First-principles data

| formula | space group | case | measured | method | remark | result |
|---|---|---|---|---|---|---|
| BiSbSeTe2 | R3m | sheet, 2 layers | - | HSE06@PBE | doubtful | electron affinity 4.42 eV |
| AuCu3-type YIn3 | Pm-3m | (111) surface, 5.4 Å film | - | DFT-PBE | - | mean distance to the closest neighbouring atom 3.065 angstrom; geometric slab thickness excluding atomic radii 2.931 angstrom; closest atom–atom distance 3.043 angstrom |
| Sc3NTe3 | P-62m | C_N, 1 in 4 | - | PET-OMat-S (machine-learned potential) | - | ΔE_sub 3.65 eV |
| CoNiSi4 | R-3m | neutral V_Si (4-fold site), 24-atom cell, from the pure elements | - | PET-OMat-S (machine-learned potential) | - | ΔE_f 1.79 eV |
| InTe | R3m | sheet, 2 layers | - | PBE+D3(BJ) | - | electron affinity 4.03 eV |
| Au2P3 | C2/m | Te substituting for P (4-fold site), 16.7% Te | - | PBEsol+D3(BJ) | - | calculated energy of the lowest unoccupied state relative to the highest occupied state 0.000 eV |
| YSc2InN4 | P4mm | under -0.75% of biaxial strain in the (001) plane | - | DFT-PBEsol | - | lattice constant a 3.240 angstrom; c-axis lattice parameter 9.362 angstrom |
| Bi2O2ClBr | P2_1/m | sheet, 1 layer | - | HSE06@PBE | - | calculated band gap E_g 3.54 eV |
| HfPtSSe3 | Cm | sheet, 1 layer | - | PBE+D3(BJ) | - | average electron effective mass 0.39 m_e |
| SnGeSi2O8 | C2 | - | - | DFT-PBE | - | ΔH_f -2.10 eV atom⁻¹ |
| epsilon-AuSn2 | - | - | volume = 23.88 Å³/atom (diffraction) | DFT-PBEsol | - | volume 24.0 Å3/atom |
| alpha-germanium(II) selenide | Pnma | sheet, 4 layers | GeSe (Pnma): band gap = 1.26 eV (nanostructure, 4 layers, diffuse reflectance) | HSE06@PBE | - | calculated band gap E_g 1.31 eV |
| CdGeBi2 | P-4m2 | Sn_Bi, 12.5% Sn | - | DFT (LDA) | - | lattice constant a 4.276 angstrom; c-axis lattice parameter 5.760 angstrom; average distance from the dopant site to its 4 nearest neighbors 2.980 angstrom; ΔV_atom/V_atom -1.216 % |
| (10-10)-oriented SnGe3 surface | P-3m1 | 3.6 Å film, hydrogen-capped | - | DFT (r2SCAN) | - | distance between the slab's top and bottom atomic planes, not counting H 2.275 angstrom; minimum pair distance r_min (H atoms omitted) 2.424 angstrom |
| BaAl4 | I4/mmm | neutral Al_i, 25-atom cell | - | DFT-PBE | - | average DOS within approximately ±0.4 eV of the Fermi level 0.354 states/eV per atom |
| (010)-oriented CoWP surface | Pnma | 5.6 Å film | - | DFT-PBEsol | - | average DOS within approximately ±0.2 eV of the Fermi level 0.940 states/eV per atom |
| Hf2TiS3Se3 | Cm | sheet, 2 layers | - | DFT (LDA) | doubtful: the gap is so narrow that the bands may be crossed or inverted | calculated minimum direct band gap 0.177 eV |
| ScAlIn2O6 | R3 | - | - | DFT-PBE | - | average electron effective mass 0.31 m_e |
| graphite (carbon) | P6_3/mmc | sheet, 2 layers | - | optB88-vdW | - | cleavage energy E_cl 0.47 J m⁻² |
| 3R-WS2 | R3m | sheet, 4 layers | - | PBEsol+D3(BJ)-ATM+SOC | - | average electron effective mass 0.54 m_e |
| matlockite-type SrFCl | - | O_F, 25% O | - | HSE06@PBE | - | calculated largest spacing between adjacent energy levels near the Fermi level 4.383 eV; calculated energy of the lowest unoccupied state relative to the highest occupied state 2.620 eV; cell spin magnetic moment 1 μ_B; largest local spin magnetic moment μ_spin 0.445 μ_B |
| antimony(III) iodide | P-31m | - | - | PBE+D3(BJ) | - | lattice constant a 7.372 angstrom; c-axis lattice parameter 6.885 angstrom |
| (10-10)-oriented ZrTaB2 surface | R-3m | 5.8 Å film | - | DFT-PBE | - | γ_surf 2.65 J m⁻² |
| NiSe | P4/nmm | sheet, 1 layer | - | DFT (LDA) | doubtful | E_vac − E_F 4.59 eV |
| trigonal tellurium | - | neutral V_Te, 27-atom cell, from the pure elements | Te (P3121): vacancy formation energy = 0.8 eV (single crystal, approximate, from quenched-in acceptor concentration attributed to vacancies, quenching) | SevenNet-l3i5 (machine-learned potential) | doubtful: it includes the strain energy of another functional's geometry | ΔE_f 0.44 eV |
| HfZrN2 | P-6m2 | (11-20) surface, 4.7 Å film | - | revPBE | - | average DOS within approximately ±0.2 eV of the Fermi level 0.643 states/eV per atom |
| wurtzite SiGe | P6_3mc | - | - | DFT (LDA) | - | volume 20.6 Å3/atom |
| (110)-oriented Zr2CN surface | P4/mmm | 9.2 Å film | - | DFT-PBEsol | - | E_vac − E_F 3.05 eV |
| Au2Ag | P-3m1 | - | - | PBEsol+D3(BJ) | - | volume 16.4 Å3/atom |
| AuInSn | C2/m | - | - | DFT (r2SCAN) | - | average DOS within approximately ±0.2 eV of the Fermi level 0.376 states/eV per atom |
| BeCdSn2P4 | I-4 | Sb_Sn (site 1 of 2), 1 in 8 | - | r2SCAN+D3(BJ) | - | ΔE_sub 1.62 eV |
| Mn2P2As3Br2Cl | Cm | - | - | rev-vdW-DF2 | - | volume 22.1 Å3/atom |